[PBE+D3(BJ)] NaCl-type LiBr (remark: without LO-TO splitting): highest optical phonon frequency at Γ = 190 cm-1 [lab value: LiBr (Fm-3m): highest zone-centre phonon 171 cm⁻¹ (film, 295 K, far-infrared transmission minimum)]
[PET-MAD-S 1.6 (machine-learned potential)] Ge₄P₂BrI (space group Cm) (remark: without LO-TO splitting): highest optical phonon frequency at Γ = 282 cm-1
[Stillinger-Weber (force field)] CdZnSSe (space group P3m1) (remark: without LO-TO splitting): highest optical phonon frequency at Γ = 425 cm-1
[PET-MAD-S 1.6 (machine-learned potential)] CdZnTe₂ (space group P3m1), under uniaxial strain of +1.5% in the [112̄0] direction (remark: without LO-TO splitting): highest optical phonon frequency at Γ = 174 cm-1
[PET-MAD-S 1.6 (machine-learned potential)] HfAuGe (space group I4/mmm) (remark: without LO-TO splitting): highest optical phonon frequency at Γ = 217 cm-1
[PBE] Fe3Si (space group Fm-3m) (remark: without LO-TO splitting): highest optical phonon frequency at Γ = 331 cm-1
[PBE] ScInN₂ (space group R3̄m), under uniaxial strain of +1.2% in the [11̄00] direction (remark: without LO-TO splitting): highest optical phonon frequency at Γ = 559 cm-1
[PET-MAD-S 1.6 (machine-learned potential)] Li₂MgSn (space group P6₃/mmc) (remark: without LO-TO splitting): highest optical phonon frequency at Γ = 361 cm-1